formula	symmetry	system	functional	remark	result	experimental value
zirconium germanate (ZrGeO<sub>4</sub>)	Cmmm	-	DFT (PBEsol)	-	formation energy per atom -2.6 eV/atom	-
Al8 Cu1 Ir2 Pt1	C222	-	SevenNet-0 (machine-learned potential)	-	formation energy per atom -0.7 eV/atom	-
Cd1 S1 Se1 Zn1	P3m1	-1.5% biaxial strain in the (0001) plane	DFT-LDA	-	cell volume per atom 22 Å3/atom	-
TiMo3N2	Imm2	+2.25% shear strain between [010] and [100]	optB88-vdW	-	average DOS within approximately ±0.2 eV of the Fermi level 0.382 states/eV per atom	-
CoZnCrO4	Imma	-	PBE+U	-	maximum spin magnetic moment on a single atom 2.920 Bohr magnetons	-
titanium disulfide (TiS<sub>2</sub>)	P-3m1	+2.25% uniaxial strain along [11-20], other dimensions held	PBE+D3(BJ)	doubtful	average DOS within approximately ±0.2 eV of the Fermi level 0.161 states/eV per atom	-
Ca2 In1 O6 V1	P4/mmm	-	PET-OMAD-S (machine-learned potential)	-	wavenumber of the lowest-lying optical phonon at the Brillouin zone centre (negative if imaginary) -398.5 1/cm	-
As1 Ga4 In1 Sb4	R3m	-1% biaxial strain in the (0001) plane	DFT (PBEsol)	-	average DOS within approximately ±0.2 eV of the Fermi level 0.059 states/eV per atom; energy relative to the unstrained structure 2.142 meV per atom; average in-plane normal stress (+ tensile, − compressive) -1.121 GPa	-
Hf4 S7 Se1	R3m	-	PET-MAD-S 1.6 (machine-learned potential)	-	formation energy per atom -1.8 eV/atom	-
B27 iron monoboride	-	-1% biaxial strain in the (001) plane	MACE-MPA-0 (machine-learned potential)	-	energy relative to the unstrained structure 2.415 meV per atom; average in-plane normal stress (+ tensile, − compressive) -5.069 GPa	-
permingeatite (Cu<sub>3</sub>SbSe<sub>4</sub>)	-	+3% biaxial strain in the (001) plane	r2SCAN meta-GGA	-	cell volume per atom 23 Å3/atom	unstrained Cu3SbSe4 (I-42m): volume = 22.59 Å³/atom (diffraction)
Mo1 N1 Ti1	Fdd2	-	DFT (PBEsol)	-	average DOS within approximately ±0.4 eV of the Fermi level 0.718 states/eV per atom; energy relative to the ordered Imma structure -0.892 meV per atom	-